Calculated properties

Task: estimate the PBEsol result for ordered Hf0.5Ti0.5Ru (P4/mmm) (lattice fixed to that of HfRu2In).
Answer: theoretical band gap 0.00 eV

Task: estimate the HSE06 result for BaSrCu3O5 (Amm2) ((001) plane strained biaxially by -1%).
Answer: theoretical band gap 0.00 eV

Q: What does r2SCAN give for CoPSe (Pmn2_1)?
A: The lattice constant a is 3.477 Å, the lattice constant b is 4.606 Å, the lattice constant c is 5.568 Å, the density is 6.289 g/cm³ and the mean distance to the nearest neighbour is 2.270 Å.
Measurements on CoPSe (pyrite type, high-pressure modification, Pa-3) find a density of 6.29 g/cm³ (298 K, X-ray density).

Q: What does HSE06 give for YZn2Ga2 (I4/mmm) (under 3 GPa) (remark: without LO-TO splitting)?
A: The highest zone-center phonon is 273 cm-1.

Q: What does HSE06 give for K2NaGaI4 (P2/m)?
A: The formation energy is -1.30 eV/atom.

Q: What does WC give for Cu2ZnSnS4 (I-4) (remark: without LO-TO splitting)?
A: The highest zone-center phonon is 340 cm-1.
Experiment gives it a highest zone-centre phonon of 352 cm⁻¹ (single crystal, polarised Raman scattering).

Task: estimate the HSE06+D3 result for HfAs2O6F2 (P-3m1).
Answer: theoretical smallest direct gap 5.904 eV

Q: What does PET-OMAD-S (machine-learned potential) give for Hf2SnSb3 (P-4m2) ((100) plane strained biaxially by +2.25%)?
A: The volume is 23.8 Å³/atom.

Q: What does HSE06 give for CsNaOsO4 (I-4) ((100) plane strained biaxially by -1%)?
A: The theoretical smallest direct gap is 2.647 eV.

Task: estimate the MACE-MPA-0 (machine-learned potential) result for Zr3C (Immm).
Answer: lowest optical phonon at the zone centre (negative if imaginary) 109.4 cm⁻¹

Q: What does SevenNet-l3i5 (machine-learned potential) give for RbAgZnO2 (I4mm)?
A: The volume is 19.5 Å³/atom.

Q: What does r2SCAN give for NbIr7 (Fm-3m) (on the lattice of ZrIr7)?
A: The mean distance to the nearest neighbour is 2.756 Å and the mean distance from the Nb site to its 12 nearest neighbours is 2.756 Å.

Q: What does SevenNet-0 (machine-learned potential) give for AlGa2B2P5 (Imm2)?
A: The longitudinal speed of sound in a polycrystal is 6.318 km/s, the transverse speed of sound in a polycrystal is 3.240 km/s and the elastic Debye temperature is 422.9 K.

Task: estimate the rMS-RPBEl result for Ca3Ag2Si (P4/mmm).
Answer: density of states within about 0.2 eV of the Fermi level 0.477 states/eV per atom

Task: estimate the HSE06 result for SbNO (Cc).
Answer: theoretical band gap 2.69 eV

Task: estimate the HSE06 result for GaSc4N5 (I-4).
Answer: formation energy -1.47 eV/atom